First-principles data

| compound | symmetry | case | expt. | theory | remark | computed band gap E_g [eV] |
|---|---|---|---|---|---|---|
| AlGaScN3 | I4mm | - | - | HSEsol | - | 1.86 |
| PtS | P42/mmc | at 4 GPa | PtS (tetragonal, B17, P42/mmc): band gap = 0.64 eV (polycrystal, thermal gap, p-type) | DFT (PBE) | - | 0.54 |
| Al2InPAs2 | I-4m2 | - | - | GW (G₀W₀@PBE) | - | 1.93 |
| CSiGe2 | P-4m2 | - | - | DFT (PBEsol) | - | 0.00 |
| magnesium telluride | Cmc2_1 | - | MgTe (F-43m): band gap = 3.6 eV | HSE06@PBE | - | 3.27 |
| Ca2N | R-3m | +1.5% biaxial strain in the (0001) plane, other dimensions held | - | revPBE | - | 0.00 |
| LuTaS2 | P-6m2 | - | - | revPBE | - | 0.00 |
| PbLiF3 | Pm-3m | - | - | r²SCAN+D3(BJ) | - | 4.39 |
| Al2Ta3Ti3 | R32 | - | - | DFT (PBE) | - | 0.00 |
| K2MgI4 | I4/mmm | - | - | SCAN | - | 3.06 |
| galena (PbS) | Fm-3m | +2.4% biaxial strain in the (001) plane | unstrained PbS (cubic, Fm-3m): band gap = 0.41 eV (298 K) | GW (G₀W₀@PBE) | - | 0.88 |
| cristobalite-type boron orthophosphate | - | - | - | PBE0@PBE | - | 10.20 |
| CsCl-type CsI | Pm-3m | - | band gap = 6.14 eV (at 9 K, by three-photon spectroscopy, on a single crystal) | DFT-LDA | - | 3.90 |
| Al2Li3 | R-3m | on the lattice of Li3In2 | - | r2SCAN meta-GGA | - | 0.00 |
| antiperovskite Na3OCl | - | - | - | GW (G₀W₀@PBE) | - | 4.16 |
| Cs2AgInCl6 double perovskite | Fm-3m | - | - | DFT (PBE) | - | 1.03 |
| gallium monoarsenide | - | -1.2% biaxial strain in the (001) plane | unstrained GaAs (F-43m): band gap = 1.5 eV (0 K) | HSE03 | - | 1.30 |
| merenskyite (palladium ditelluride) | - | +1.6% biaxial strain in the (0001) plane | unstrained PdTe2 (P-3m1): band gap = 0 eV (a metal, no gap) | WC | - | 0.00 |
| tetragonal germanium(IV) oxide | - | started as rutile | band gap = 4.68 eV (rutile, 10 K, optical absorption) | WC+SOC | - | 1.53 |
| cubic zinc monosulfide | - | - | band gap = 3.7 eV (zinc blende) | PBE+D3(BJ) | - | 2.34 |
| gallium(III) antimonide | - | at 1 GPa | GaSb (zincblende, F-43m) at ambient pressure: band gap = 0.73 eV (300 K) | WC | doubtful: the gap is so narrow that the bands may be crossed or inverted | 0.10 |
| Bi2Mg2Ba | C2/m | - | - | GLLB-SC | - | 1.54 |
| B2AsN | P-4m2 | - | - | HSEsol | - | 0.56 |
| B3 beryllium selenide | - | -0.75% biaxial strain in the (001) plane | unstrained BeSe (adamantine, F-43m): band gap = 4.3 eV (300 K) | HSE06@PBE | - | 3.36 |